How well do first-principles methods describe γ-CaP2O6?

Volume. Calculations give 13.11 Å³/atom with DFT (r2SCAN). Experiment gives 13.07 Å³/atom (296 K, diffraction).